First-principles data

We ran vdW-DF2 on NaAgLi2H8N4 [C2, #5] and found that its CBM effective mass is 0.56 mₑ. When Nb3Zr2N5 [R-3m, #166] is calculated with revPBE, the average DOS within approximately ±0.2 eV of the Fermi level is 0.401 states/eV per atom. We ran MACE-MPA-0 (machine-learned potential) on MgCdCuO3 [P3m1] and found that its minimum optical phonon frequency ω_min at the Γ point (imaginary modes negative) is 28.22 cm⁻¹. We ran PBE0@PBE on BaCa2S3 [P-3m1, #164] and found that its calculated Eg (direct) is 4.314 eV. When HfO2 [Pbca, #61] is calculated with PBE (remark: without LO-TO splitting), the ω_max(Γ) is 767 cm⁻¹. When HfO2 (P21/c) is measured, the highest zone-centre phonon is 773 cm⁻¹ (Raman scattering). We ran B3PW91 on K2Te [Fm-3m] (+2.25% shear strain between [001] and [110]) and found that its calculated VBM–CBM gap is 3.6 eV. When LiGaO2 [I41/amd, #141] (on the lattice of LiInO2) is calculated with PBE, the average nearest-neighbor distance ⟨dNN⟩ is 2.048 Å and the average nearest-neighbor distance at the 6-coordinate Ga site is 2.141 Å. We ran LDA on NiFe [C2/m, #12] (-0.75% biaxial strain in the (100) plane) and found that its magnetic moment per atom is 1.6 μ_B/atom. As measured, unstrained Fe0.5Ni0.5 (alloy, Fm-3m) has a saturation moment per atom of 1.65 μB (magnetisation). We ran PET-OMAD-S (machine-learned potential) on SiSn [I-4m2, #119] and found that its cell volume per atom is 21 Å3/atom. When a 2D sheet of Sb2SeTe2 (+0.75% biaxial strain in its plane) is calculated with HSE06@PBE (remark: doubtful), the EA is 4.5 eV. We ran PBE+D3(BJ) on GaSBr [Pmmn, #59] (-3.6% uniaxial strain along [010], other dimensions held) and found that its minimum optical phonon frequency ω_min at the Γ point (imaginary modes negative) is 64.04 cm⁻¹. When CuFe2F6 [P42/mnm, #136] is calculated with r2SCAN, the largest single-site spin moment (m_max) is 3.820 μB. We ran SCAN on WMoSe4 [P-6m2, #187] and found that its calculated VBM–CBM gap is 1.1 eV. In the lab, Mo0.5W0.5Se2 (monolayer, P63/mmc) shows an optical gap of 1.57 eV (monolayer, 300 K, photoluminescence). When Ca2Mn2N [P4/mmm, #123] is calculated with CHGNet 0.3.0 (machine-learned potential), the cell volume per atom is 19 Å3/atom. We ran LAK on CoRu [Cmme, #67] and found that its average DOS within approximately ±0.2 eV of the Fermi level is 1.005 states/eV per atom, its Fermi-surface average of vF is 4.256 10⁵ m/s, its DOS spin polarization near EF is -27.13 % and its largest single-site spin moment (m_max) is 2.157 μB. We ran PBEsol on CaF2 [Fm-3m] and found that its minimum optical phonon frequency ω_min at the Γ point (imaginary modes negative) is 251.0 cm⁻¹, its average electronic part of the relative permittivity is 2.318, its mean long-wavelength refractive index is 1.522 and its double refraction (ne − no) is 0.000. As measured, CaF2 (Fm-3m) has an electronic permittivity of 2.04 and a refractive index of 1.43 (typical value). As measured, CaF2 (Fm-3m) has a size of the birefringence of 0.0025 (evaporated film, from columnar microstructure, optic axis normal to film). We ran PBE+D3(BJ) on a sheet of TlTeCl and found that its ionisation energy is 6.6 eV. When NaH [Fm-3m] (+2% biaxial strain in the (001) plane, other dimensions held) is calculated with LDA, the static dielectric constant is 10. When Ge5Si3 [P3m1, #156] is calculated with GFN1-xTB (tight binding) (remark: doubtful: the gap is so narrow that the bands may be crossed or inverted), the calculated Eg (direct) is 0.708 eV. We ran PBEsol on a 2D sheet of GaS (on the lattice of GaSe) and found that its minimum optical phonon frequency ω_min at the Γ point (imaginary modes negative) is 61.94 cm⁻¹. When TaSi7C8 [P3m1, #156] is calculated with r2SCAN (remark: doubtful: it includes the strain energy of another functional's geometry), the ΔEf is -0.3 eV per atom. When cubic LaAlO3 (+2% biaxial strain in the (111) plane, other dimensions held) is calculated with PBE+D4, the calculated Eg (direct) is 3.502 eV. In experiments on unstrained LaAlO3 (R-3c), the band gap is 5.6 eV (single crystal, optical measurement). We ran PBEsol on PbCdSSe [P4/mmm, #123] and found that its Debye temperature from elastic constants is 227.2 K. We ran PBE on Fe6Co [C2/m, #12] (-0.8% biaxial strain in the (001) plane) and found that its average DOS within approximately ±0.2 eV of the Fermi level is 0.779 states/eV per atom, its DOS spin polarization near EF is 23.65 %, its largest single-site spin moment (m_max) is 2.459 μB, its strain energy is 1.821 meV/atom and its ⟨σ∥⟩ (tension positive) is -2.789 GPa. We ran revPBE on epsilon-FeSi (remark: doubtful: the gap is so narrow that the bands may be crossed or inverted) and found that its calculated Eg (direct) is 0.155 eV. Experimentally, it has a smallest direct gap of 0.08 eV (single crystal, 4.2 K, infrared reflectivity and THz spectroscopy). When Ga3Te2S [P-3m1, #164] (P-3m1 order with 17% unlike pairs) is calculated with r2SCAN, the ρ_calc is 6.035 g/cm³, the average nearest-neighbor distance ⟨dNN⟩ is 2.764 Å, the length of lattice vector a is 4.016 Å and the c lattice constant is 19.56 Å. We ran PW91 on Cu2PbO2 [C2/c, #15] (+2.25% shear strain between [100] and [010]) and found that its calculated VBM–CBM gap is 0.7 eV. Measurements on unstrained Cu2PbO2 (C2/c) find a band gap of 1.7 eV (powder, optical measurement). When W4GaSe8 [F-43m, #216] is calculated with PBE (remark: doubtful: it includes the strain energy of another functional's geometry), the ΔEf is -0.4 eV per atom. When TiSi2O6 [C222, #21] is calculated with RPBE+U, the orientationally averaged effective hole mass (harmonic average) is 2.215 mₑ. When Cd3Zn3S4Se2 [P3m1, #156] is calculated with PET-MAD-S 1.6 (machine-learned potential), the cell volume per atom is 23 Å3/atom. When GePSe3 [C2/m, #12] (on the lattice of SnPSe3) is calculated with rev-vdW-DF2, the CBM effective mass is 0.21 mₑ. When NaAlSSe [R3m, #160] is calculated with revPBE+D3(BJ), the minimum optical phonon frequency ω_min at the Γ point (imaginary modes negative) is 37.82 cm⁻¹.